Computed values

α-elemental gallium, (100) biaxial strain, ε = +2.4%
functional: PBE
lattice parameter a: 4.505 Å
lattice parameter b: 7.944 Å
unit-cell edge length c: 4.685 Å
density ρ: 5.524 g/cm³
avg. NN distance r$_{NN}$: 2.576 Å
shortest Ga–neighbor distance in the first coordination shell: 2.576 Å
measured: Ga (Cmce): a = 4.521, b = 7.662, c = 4.527 Å (293 K, on the paper's own axes); unstrained Ga (orthorhombic, Cmce): density 5.9 g/cm³ (293 K)

dicobalt phosphide (Co$_2$P) [Pnma]
functional: PBEsol
lattice parameter a: 5.411 Å
lattice parameter b: 3.469 Å
unit-cell edge length c: 6.532 Å
density ρ: 8.064 g/cm³
avg. NN distance r$_{NN}$: 2.164 Å
shortest P–neighbor distance in the first coordination shell: 2.127 Å
measured: a = 5.646, b = 3.513, c = 6.608 Å (diffraction, on the paper's own axes), density 7.55 g/cm³ (X-ray)